CS14 [R-3m], at 6 GPa / HSE06+D3 / unit cell dimension a 9.884 Å / cell parameter along the c axis 10.69 Å / mass per unit volume 2.539 g cm⁻³ / average nearest-neighbor distance ⟨dNN⟩ 1.925 Å / min. S–1NN distance 1.538 Å / maximum first-shell S–neighbour separation r_max 2.021 Å [experimental value: CS14 (R-3m) at ambient pressure: a = 10.668, c = 11.551 Å (diffraction)]
V5W3 [Cmmm] / DFT-PBEsol / min. optical phonon freq. at Γ (imag. as negative) 139.4 cm^-1 / total EPC strength λ 0.596 / electronic mean free path at T = 300 K 4.927 nm
alpha-cristobalite SiO2 [P41212], -1% biaxial strain in the (100) plane / DFT-PBEsol / average volume per atom 15 A^3/atom [experimental value: unstrained SiO2 (P41212): volume = 14.40 Å³/atom (338 K, diffraction)]
SrZn2P2 [P-3m1], at 6 GPa / PBEsol+D3(BJ) / CBM effective mass 0.33 m_0
AgIn2AsS2 [I-4m2] / DFT (LDA) (remark: without LO-TO splitting) / top zone-centre optical mode 304 cm^-1
Ba2Rh2Zn [R-3m] / DFT-r2SCAN / min. optical phonon freq. at Γ (imag. as negative) 26.98 cm^-1
Hg3SSeTe [Cm] / DFT (LDA) / compression modulus 55 GPa
Al5P2As2Sb [R3m] / GW (G0W0@HSE06) / calculated VBM–CBM gap 1.2 eV
Pb2GeO4 [P1] / rVV10 / compression modulus 33 GPa
Mg4GeSe3S2 [Cm] / DFT-HSE06 / CBM effective mass 0.14 m_0
AgCaScF6 [P3] / DFT-r2SCAN / formation energy per atom -3.5 eV/atom
Ir2MgAl [P4/mmm] / DFT-PBEsol / C13 129.5 GPa / C33 283.8 GPa / C44 125.5 GPa / VRH Poisson's ratio 0.259 / longitudinal wave speed cL in a polycrystal 5.117 km/s / transverse elastic wave velocity in the polycrystal 2.917 km/s
BeZnS2 [P-4m2] / DFT-r2SCAN / average volume per atom 17 A^3/atom
RhPt2Sn [P4/mmm], -2.4% uniaxial strain along [110] / r2SCAN-L / density of electronic states g(E) within roughly 0.2 eV on either side of the Fermi level 0.715 states/eV per atom / mean carrier speed at the Fermi energy 2.922 10⁵ m/s
CdHg3Se3Te [R3m] / DFT-HSE06 / average volume per atom 31 A^3/atom
HfZr2N [C2] / DFT-HSE06 / formation energy per atom -1.0 eV/atom